Calculated properties

[r²SCAN] Zr₀.₅Lu₀.₅Ge₂ in Cmcm, disordered solid solution: atomic volume = 19.0 Å^3/atom
[r²SCAN+U] super-tetragonal bismuth ferrite: atomic volume = 13.3 Å^3/atom; vs measured: BiFeO3 (R3c): volume = 12.47 Å³/atom (295 K, diffraction)
[r²SCAN] orthorhombic Ca₃Ti₂O₇ in Cmc2₁: atomic volume = 11.9 Å^3/atom
[r²SCAN+rVV10] monoclinic CaInI₄ in C2/m: atomic volume = 39.0 Å^3/atom